Simulation summary

| Crystal | Space group | Case | Functional | Remark | Result | expt. |
|---|---|---|---|---|---|---|
| Ga3PAs2 | P3m1 | - | r²SCAN | - | a 3.956 angstrom; lattice constant c 19.37 angstrom | - |
| HfZr3VN5 | I4mm | - | GGA-PBEsol | not the ground state | lowest q = 0 optical phonon frequency ν$_{opt}$ (minus sign if imaginary) 99.58 cm⁻¹ | - |
| Pd3Zn2O8 | C2/m | (100) surface, 9.4 Å film | r²SCAN | - | surface formation energy 0.4 J m-2 | - |
| MnCaCl4 | P2/m | - | rVV10 | - | heat of formation -1.9 eV atom⁻¹ | - |
| Al$_4$InPt$_3$Ca$_2$ | P$\bar{4}$m2, #115 | - | HSE | - | density of electronic states g(E) within roughly 0.4 eV on either side of the Fermi level 0.385 states/eV per atom | - |
| hexagonal hafnium diboride | - | Ta$_{Hf}$ center, 1 in 8 | LDA+SOC | - | energy of substitution 1.0 eV | - |
| magnesium hafnate | R$\bar{3}$, #148 | - | HSEsol | doubtful | reciprocal of the direction-averaged inverse hole effective mass 2.045 m_e | - |
| AgRuTi$_4$ | P4/mmm, #123 | - | HSEsol | - | density of electronic states g(E) within roughly 0.2 eV on either side of the Fermi level 0.396 states/eV per atom | - |
| Al$_3$AgAs$_2$Te$_2$ | P$\bar{4}$m2, #115 | Cu$_{Ag}$ center, 1 in 4 | r²SCAN | - | calculated maximum bandgap in the neighbourhood of the Fermi energy 1.140 eV; calculated HOMO-LUMO gap 1.140 eV | - |
| Sn$_3$GaMg$_4$ | P4/mmm, #123 | neutral V$_{Sn}$ center (site 1 of 2), 32-atom cell | GGA-PBEsol | doubtful | density of electronic states g(E) within roughly 0.4 eV on either side of the Fermi level 0.428 states/eV per atom | - |
| Al4Si | I4/m | - | GGA-PBEsol | - | density of electronic states g(E) within roughly 0.2 eV on either side of the Fermi level 0.395 states/eV per atom | - |
| In$_2$Sc$_3$Mg | P$\bar{3}$m1, #164 | - | HISS | - | density of electronic states g(E) within roughly 0.4 eV on either side of the Fermi level 0.517 states/eV per atom | - |
| Mg2Cd2S3Te | P3m1 | - | PET-OMat-S (machine-learned potential) | - | lowest q = 0 optical phonon frequency ν$_{opt}$ (minus sign if imaginary) 34.91 cm⁻¹ | - |
| Ta2Nb5 | R-3m | (0001) surface, 19.9 Å film | r²SCAN | - | surface formation energy 2.9 J m-2 | - |
| AgScRb$_2$F$_6$ | R$\bar{3}$, #148 | neutral Sc$_{Ag}$ center, 40-atom cell | r²SCAN | - | average outward displacement of the defect's nearest neighbors -0.178 angstrom; largest displacement of a host atom 0.300 angstrom | - |
| ZnIr$_6$Ti$_5$(001) surface | Immm, #71 | 12.3 Å film | r2SCAN+D3(BJ)-ATM | - | electron work function 4.7 eV | - |
| tetragonal strontium titanate | I4/mcm, #140 | Rh$_{Sr}$ center, 1 in 8 | HSE | - | calculated maximum bandgap in the neighbourhood of the Fermi energy 2.787 eV; calculated HOMO-LUMO gap 2.787 eV; total magnetization of the cell 3 μ_B; maximum local spin moment 2.374 μ_B | undoped SrTiO3 (perovskite, I4/mcm): band gap 3.26 eV (single crystal, 3 K, optical absorption) |
| Al$_5$Pt$_4$Rh(101) surface | P4/m, #83 | 11.3 Å film | r²SCAN | - | density of electronic states g(E) within roughly 0.2 eV on either side of the Fermi level 0.360 states/eV per atom | - |
| Pb$_2$Tl$_2$Se$_3$(110) surface | C2/m, #12 | 4.1 Å film | HSE | - | ionisation energy 5.0 eV | - |
| RuAsO$_4$ | I4$_1$md, #109 | H$_{O}$ center (next to 2 As and 1 Ru), 1 in 16 | r2SCAN+D3(BJ)-ATM | - | density of electronic states g(E) within roughly 0.4 eV on either side of the Fermi level 0.363 states/eV per atom | - |
| Al$_3$NiPt | P3m1, #156 | neutral V$_{Al}$ center (site 1 of 9), 45-atom cell | r²SCAN | - | average outward displacement of the defect's nearest neighbors -0.017 angstrom; largest displacement of a host atom 0.029 angstrom | - |
| gold(I) chloride | I4$_1$/amd, #141 | I$_{Cl}$ center, 25% I | GW (G₀W₀@r2SCAN) | - | calculated maximum bandgap in the neighbourhood of the Fermi energy 3.826 eV; calculated HOMO-LUMO gap 3.826 eV | - |
| Ga$_2$TiMg | P4/mmm, #123 | neutral Ti$_{Ga}$ center, 32-atom cell | GGA-PBEsol | - | density of electronic states g(E) within roughly 0.4 eV on either side of the Fermi level 0.495 states/eV per atom | - |
| Pd$_2$LaMg$_2$ | I4/mmm, #139 | Gd$_{La}$ center, 1 in 5 | GGA-PBEsol | - | energy of substitution 0.1 eV | - |